Simulation summary

| Formula | Space group | System | Functional | Remark | Result | measured |
|---|---|---|---|---|---|---|
| tetragonal In₅AlP₂As₄ | #99 | ε = +2% along [110], all other strain components zero | WC | - | electronic density of states near the Fermi level (within about 0.4 eV) 0.465 states/eV per atom | - |
| tetragonal Ru₂Co₈In₅Ga | #139 | - | PBEsol+SOC | - | electronic density of states near the Fermi level (within about 0.4 eV) 0.983 states/eV per atom; maximum local spin moment 1.469 μB; highest atom-resolved orbital moment mL in absolute value 0.080 μB | - |
| HfCoSi | Pnma | +2.4% biaxial strain in the (001) plane, other dimensions held | DFT-PBEsol | - | electronic density of states near the Fermi level (within about 0.4 eV) 0.702 states/eV per atom; E(ε) − E(0) 20.31 meV/atom; average in-plane normal stress (+ tensile, − compressive) 9.245 GPa | - |
| V3Se | I-42m | - | DFT-HSE06 | - | electronic density of states near the Fermi level (within about 0.4 eV) 0.552 states/eV per atom | - |
| tetragonal Ta₂Ag₉Ni | #123 | - | DFT (LDA) | - | electronic density of states near the Fermi level (within about 0.4 eV) 1.205 states/eV per atom | - |
| monoclinic Sr₂Ni₂SnSi₃ | #8 | under uniaxial strain of -1.5% in the [100] direction | DFT-r2SCAN | - | electronic density of states near the Fermi level (within about 0.4 eV) 0.412 states/eV per atom; E(ε) − E(0) 1.448 meV/atom; applied uniaxial stress (σ > 0 for tension) -1.574 GPa | - |
| orthorhombic Mn₃Co₂Ni₇ | #47 | under uniaxial strain of -0.75% in the [100] direction | DFT-PBEsol | - | electronic density of states near the Fermi level (within about 0.4 eV) 1.306 states/eV per atom; spin polarization P close to the Fermi level 19.19 %; maximum local spin moment 2.809 μB; E(ε) − E(0) 0.266 meV/atom; applied uniaxial stress (σ > 0 for tension) -1.222 GPa | - |
| orthorhombic Ca₂AlGaN₂ | #51 | - | DFT-PBEsol | doubtful | electronic density of states near the Fermi level (within about 0.4 eV) 0.165 states/eV per atom | - |
| tetragonal LiMnAs | #129 | +1% (100) biaxial strain | DFT (LDA) | - | electronic density of states near the Fermi level (within about 0.4 eV) 0.366 states/eV per atom; maximum local spin moment 3.215 μB | LiMnAs (P4/nmm): ordered moment = 3.72 μB (for Mn, at 1.6 K, by neutron diffraction, on a powder) |
| monoclinic Ga₆N₂P₃Sb | #6 | - | DFT-PBEsol | - | electronic density of states near the Fermi level (within about 0.4 eV) 0.098 states/eV per atom | - |
| trigonal Nb₂SSeTe₂ | #156 | - | r²SCAN+rVV10 | - | electronic density of states near the Fermi level (within about 0.4 eV) 0.728 states/eV per atom | - |
| monoclinic Ta₆O | #12 | - | DFT-r2SCAN | - | electronic density of states near the Fermi level (within about 0.4 eV) 0.573 states/eV per atom; GH 100.2 GPa; E_VRH 260.7 GPa; ν (Hill average) 0.301; polycrystalline longitudinal sound velocity 4.691 km/s; transverse sound velocity vt of the polycrystalline aggregate 2.505 km/s | - |
| orthorhombic La₄GeP₂Se | #74 | - | vdW-DF-C09 | - | electronic density of states near the Fermi level (within about 0.4 eV) 0.330 states/eV per atom | - |
| Pd8SbP2 | C2/m | +1.5% biaxial strain in the (100) plane | r²SCAN+SOC | - | electronic density of states near the Fermi level (within about 0.4 eV) 0.385 states/eV per atom | - |
| orthorhombic Nb₃Ru₅Cu₄ | #47 | - | r²SCAN+rVV10 | - | electronic density of states near the Fermi level (within about 0.4 eV) 0.627 states/eV per atom | - |
| monoclinic TiMo₂SnS₈ | #10 | at 4 GPa | r²SCAN-L | - | electronic density of states near the Fermi level (within about 0.4 eV) 0.348 states/eV per atom | - |
| trigonal Cs₂MoI₃Br₃ | #164 | - | rev-vdW-DF2 | - | electronic density of states near the Fermi level (within about 0.4 eV) 0.450 states/eV per atom; spin polarization P close to the Fermi level 88.67 %; maximum local spin moment 1.811 μB | - |
| monoclinic TaWS₅ | #15 | at 4.5 GPa | mBEEF | - | electronic density of states near the Fermi level (within about 0.4 eV) 0.482 states/eV per atom | - |
| orthorhombic HfTiPt₃Ni₃ | #69 | - | v2-sregTM | - | electronic density of states near the Fermi level (within about 0.4 eV) 0.509 states/eV per atom | - |
| orthorhombic Sc₇Ni₂Te₂ | #44 | - | r²SCAN+rVV10 | - | electronic density of states near the Fermi level (within about 0.4 eV) 0.830 states/eV per atom | - |
| trigonal NbW₃S₃Se₅ | #156 | at 3 GPa | r²SCAN+D3(BJ) | - | electronic density of states near the Fermi level (within about 0.4 eV) 0.213 states/eV per atom | - |
| tetragonal AgIn₅ | #140 | at 3 GPa | MS1 | doubtful | electronic density of states near the Fermi level (within about 0.4 eV) 0.335 states/eV per atom | - |
| tetragonal FePd₃ | #123 | - | HISS | - | electronic density of states near the Fermi level (within about 0.4 eV) 0.493 states/eV per atom; spin polarization P close to the Fermi level -25.98 %; maximum local spin moment 3.958 μB | FePd3 (Cu3Au type, Pm-3m): ordered moment = 2.86 μB (for Fe) |
| trigonal NiGe₄ | #152 | - | DFT-PBEsol | doubtful: the average over energy may be far from the value at the Fermi level itself, and can even change the other way | electronic density of states near the Fermi level (within about 0.4 eV) 0.379 states/eV per atom | - |